{"formula": "Ba2CuTe3", "sg": "P-6", "xc": "DFT-PBE", "atomic volume [A^3/atom]": 49.6}
{"formula": "MgCN₂", "sg": "R3̄m", "xc": "optB88-vdW", "atomic volume [A^3/atom]": 11.2}
{"formula": "vanadium nickel silicide V₃NiSi₄", "sg": "R3", "xc": "PET-OMat-S (machine-learned potential)", "atomic volume [A^3/atom]": 12.9}
{"formula": "SiWO5", "sg": "Pm", "case": "+0.5% biaxial strain in the (001) plane", "xc": "DFT-PBEsol", "atomic volume [A^3/atom]": 13.6}
{"formula": "Sr₂Ag₂SiGe", "sg": "Pmm2", "xc": "DFT-PBEsol", "atomic volume [A^3/atom]": 23.5}
{"formula": "MnCoSb₂As₂", "sg": "Pm", "xc": "DFT (LDA)", "remark": "doubtful", "atomic volume [A^3/atom]": 17.3}
{"formula": "lithium chromium iron oxide Li₅Cr₄FeO₁₀", "sg": "R3̄m", "xc": "PBE+U", "atomic volume [A^3/atom]": 9.3}
{"formula": "InLiO", "sg": "P4/mmm", "case": "at 10 GPa", "xc": "DFT (LDA)", "atomic volume [A^3/atom]": 11.6}
{"formula": "intermetallic TiNi₂Al", "sg": "Fm3̄m", "xc": "DFT (r2SCAN)", "atomic volume [A^3/atom]": 12.5}
{"formula": "tin oxide SnO₂", "sg": "C2/c", "experiment": "SnO2 (P42/mnm): volume = 11.91 Å³/atom (diffraction)", "xc": "rigid-ion Morse (force field)", "atomic volume [A^3/atom]": 16.8}
{"formula": "In2Cd", "sg": "I4/mmm", "xc": "DFT-PBEsol", "atomic volume [A^3/atom]": 24.6}
{"formula": "YBi2O4Cl", "sg": "P4/mmm", "experiment": "volume = 16.46 Å³/atom (diffraction)", "xc": "DFT (LDA)", "atomic volume [A^3/atom]": 16.0}
{"formula": "yttrium scandium indium nitride YSc₂InN₄", "sg": "I4/mmm", "case": "under uniaxial strain of +2.25% in the [100] direction", "xc": "PET-MAD-S 1.6 (machine-learned potential)", "atomic volume [A^3/atom]": 12.7}
{"formula": "manganese niobium arsenide MnNbAs₂", "sg": "P3̄m1", "case": "(0001) biaxial strain, ε = -2%", "xc": "DFT-PBE", "remark": "doubtful: it relaxed to a cell whose proportions differ from the given one's by over 8%", "atomic volume [A^3/atom]": 17.2}
{"formula": "cesium hafnium titanium chloride Cs₄HfTiCl₁₂", "sg": "R3̄m", "case": "pressurized to 2 GPa", "xc": "PET-OMat-S (machine-learned potential)", "atomic volume [A^3/atom]": 29.1}
{"formula": "CsCl-type RuSi", "case": "under uniaxial strain of -4.5% in the [001] direction", "xc": "RPBE", "atomic volume [A^3/atom]": 12.5}
{"formula": "Ba3Sr3Sn2S2", "sg": "P-4m2", "xc": "DFT-PBEsol", "atomic volume [A^3/atom]": 38.4}
{"formula": "L12 Pt3Ni", "sg": "Pm-3m", "case": "+0.5% biaxial strain in the (001) plane", "xc": "SevenNet-l3i5 (machine-learned potential)", "atomic volume [A^3/atom]": 14.6}
{"formula": "BiRuAl2O6", "sg": "R3", "xc": "SevenNet-l3i5 (machine-learned potential)", "atomic volume [A^3/atom]": 10.7}
{"formula": "intermetallic Pd₅In₃", "sg": "Pbam", "case": "(010) biaxial strain, ε = +1%", "experiment": "unstrained Pd5In3 (Pbam): volume = 16.35 Å³/atom (diffraction)", "xc": "PET-OMat-S (machine-learned potential)", "atomic volume [A^3/atom]": 17.4}
{"formula": "indium aluminum nitride InAlN₂", "sg": "P4/mmm", "xc": "DFT-PBEsol", "atomic volume [A^3/atom]": 10.7}
{"formula": "Mg4Zn3O7", "sg": "C2/m", "case": "C2/m order with 52% unlike pairs", "xc": "rigid-ion Morse (force field)", "atomic volume [A^3/atom]": 9.3}
{"formula": "sodium lithium vanadium oxide NaLiV₂O₆", "sg": "C2/c", "case": "(001) biaxial strain, ε = +1%", "experiment": "unstrained NaLiV2O6 (C2/c): volume = 13.27 Å³/atom (diffraction)", "xc": "PET-OMat-S (machine-learned potential)", "atomic volume [A^3/atom]": 14.6}
{"formula": "Ca₂Mg₂HfScGe₄", "sg": "Amm2", "case": "(001) biaxial strain, ε = +0.8%", "xc": "DFT-PBEsol", "atomic volume [A^3/atom]": 20.8}
{"formula": "anti-CdCl2-type Cs₂O", "case": "(0001) biaxial strain, ε = -1.2%", "experiment": "unstrained Cs2O (R-3m): volume = 33.10 Å³/atom (diffraction)", "xc": "DFT-PBEsol", "atomic volume [A^3/atom]": 33.5}
{"formula": "CoAuC₂Se₂", "sg": "Pc", "case": "(001) biaxial strain, ε = -0.5%", "xc": "DFT-PBE", "atomic volume [A^3/atom]": 13.7}
{"formula": "BaScSiH", "sg": "P-6m2", "xc": "DFT-PBEsol", "atomic volume [A^3/atom]": 21.8}
{"formula": "intermetallic Mg₂AgCd", "sg": "Fm3̄m", "case": "pressurized to 2 GPa", "xc": "revPBE+D3(BJ)", "atomic volume [A^3/atom]": 17.7}
{"formula": "TaP2VO10", "sg": "Amm2", "xc": "DFT-PBEsol", "atomic volume [A^3/atom]": 13.0}
{"formula": "Zn₄SSe₃", "sg": "R3m", "xc": "DFT-PBEsol", "atomic volume [A^3/atom]": 21.5}
{"formula": "orthorhombic Ag₂SO₄", "experiment": "volume = 13.40 Å³/atom (diffraction)", "xc": "r2SCAN+D4", "atomic volume [A^3/atom]": 13.5}
{"formula": "cubic perovskite CsCdF₃", "case": "(001) biaxial strain, ε = -1%", "xc": "DFT-PBEsol", "atomic volume [A^3/atom]": 17.6}